Computed values

When a sheet of BiSbTe3 (two layers, turned 180°, Te over a deeper Te) is calculated with PBE+D3(BJ), the binding energy per unit area between the two layers is 0.425 J/m2.
We ran PBE on B2NP (R3m) and found that its E_form is -0.26 eV/atom.
We ran MS2 on trigonal ordered Mo0.5W0.5STe (#156) (SL with (m, n) = (1, 1)) and found that its calculated energy band gap is 0.45 eV.
When monoclinic Sc2AlBP4 (#6) is calculated with PBE, the Sc–neighbour distance averaged over the 4 closest atoms is 2.621 Å.
When monoclinic Cd3SSeTe (#8) is calculated with PBE, the effective mass of electrons is 0.06 m₀.
We ran PET-OMat-S (machine-learned potential) on orthorhombic ordered AlP0.75As0.25 (#38) and found that its atomic volume is 21.5 Å³ per atom.
We ran PBE+D3(BJ) on a 2D slab of molybdenum disulfide (MoS2) (two monolayers stacked with a 180° twist, sulfur above molybdenum) and found that its calculated energy band gap is 1.20 eV.
We ran PBE on orthorhombic SnPbGeSi (#25) (SL with (m, n) = (3, 3)) (remark: doubtful: it includes the strain energy of another functional's geometry) and found that its E_form is 0.24 eV/atom.
When rock salt hafnium carbide (#225) is calculated with LDA, the atomic volume is 12.0 Å³ per atom.
We ran PBE on a 2D slab of molybdenum diselenide (MoSe2) (bilayer, one layer rotated by 180°, Se directly above Se) and found that its calculated energy band gap is 1.46 eV.
When In2AlGaAsSb3 (Pmm2) (1 + 1 superlattice) is calculated with MACE-MPA-0+D3(BJ) (machine-learned potential), the isotropic shear modulus μ (Hill approximation) is 21.35 GPa, the VRH-averaged elastic modulus E is 56.42 GPa, the maximum phonon frequency at Γ (simulation cell) is 305.0 cm⁻¹, the Voigt-Reuss-Hill Poisson ratio ν_VRH is 0.321, the Vickers hardness (empirical model) is 3.225 GPa and the longitudinal sound speed in the polycrystalline material is 3.902 km/s.
When a 2D slab of B2CTe is calculated with LDA (remark: doubtful), the E_vac − E_F is 3.22 eV.
When a sheet of MoTe2 (two layers, parallel, Te over Te) is calculated with LDA, the binding energy per unit area between the two layers is 0.079 J/m2.
We ran PW91 on orthorhombic FeWSi2 (#38) and found that its DOS within ~0.4 eV of E_F is 0.617 states/eV per atom, its spin polarization near the Fermi level is -12.85 % and its highest spin moment of any atom is 0.990 μB.
When a 2D slab of PbGeSe2Te is calculated with LDA, the calculated energy band gap is 0.00 eV.
When orthorhombic Zr2HfTaGe4 (#47) (SL with (m, n) = (1, 1)) is calculated with PBE, the atomic volume is 18.6 Å³ per atom.
We ran HSE06 on a sheet of WSe2 (two layers, parallel, Se over W) (remark: doubtful) and found that its ionization energy is 5.45 eV.
When a 2D slab of gallium(II) sulfide (GaS) is calculated with rSCAN, the CBM depth below vacuum is 3.76 eV.
When monoclinic Pd4SnPbGe2 (#6) (SL with (m, n) = (1, 1)) is calculated with r2SCAN, the ρ is 10.19 g/cm3, the mean nearest-neighbour distance is 2.589 Å, the unit-cell parameter a is 6.330 Å, the lattice parameter b is 3.604 Å, the unit-cell edge length c is 6.405 Å and the β (conventional cell) is 90.07 °.
When a 2D slab of indium monotelluride (InTe) is calculated with HSE06, the calculated energy band gap is 2.34 eV.
We ran PBEsol on hexagonal ordered Ta0.5Nb0.5PbS2 (#187) (SL with (m, n) = (1, 1)) and found that its DOS within ~0.4 eV of E_F is 0.328 states/eV per atom.
We ran SevenNet-l3i5 (machine-learned potential) on rhombohedral Bi2ScFeO6 (#146) (SL with (m, n) = (2, 2)) and found that its atomic volume is 13.4 Å³ per atom.
When tetragonal Al2AsPS4Se4 (#81) (SL with (m, n) = (2, 2)) is calculated with HSE06, the calculated energy band gap is 2.22 eV.
We ran GFN1-xTB (tight binding) on wurtzite gallium arsenide (#186) and found that its atomic volume is 24.1 Å³ per atom. Experiment gives GaAs (F-43m) a volume of 22.59 Å³/atom (diffraction).
We ran PBEsol on tetragonal Ba4BiSb (#123) (SL with (m, n) = (2, 2)) and found that its E_form is -0.87 eV/atom.
When trigonal AlBN2 (#156) is calculated with r2SCAN, the calculated energy band gap is 4.80 eV.
When tetragonal CsSnClIBr (#123) (SL with (m, n) = (2, 2)) is calculated with r2SCAN, the atomic volume is 41.1 Å³ per atom.
We ran SevenNet-l3i5 (machine-learned potential) on trigonal H2Cd2O2BrCl (#156) (SL with (m, n) = (1, 1)) and found that its isotropic shear modulus μ (Hill approximation) is 7.32 GPa, its VRH-averaged elastic modulus E is 20.42 GPa and its maximum phonon frequency at Γ (simulation cell) is 3646 cm⁻¹.
We ran PBE+D3(BJ) on a sheet of PtSSe (two layers, turned 180°, Se over Pt) and found that its unit-cell parameter a is 3.630 Å, its mean nearest-neighbour distance is 2.444 Å, its height difference Δz between the highest and lowest atoms is 7.796 Å and its center-to-center interlayer distance is 5.236 Å.
When a 2D slab of ordered GaSe0.5S0.5 is calculated with HSE06 (remark: doubtful), the CBM depth below vacuum is 3.57 eV.
When Li (Fm-3m) is calculated with LDA, the atomic volume is 18.4 Å³ per atom. Measurements on it find a volume of 21.35 Å³/atom (diffraction).
We ran LDA on a 2D slab of ordered In0.5Ga0.5Se0.5Te0.5 (two monolayers stacked with a 180° twist, tellurium above selenium) (remark: doubtful) and found that its ionization energy is 5.74 eV.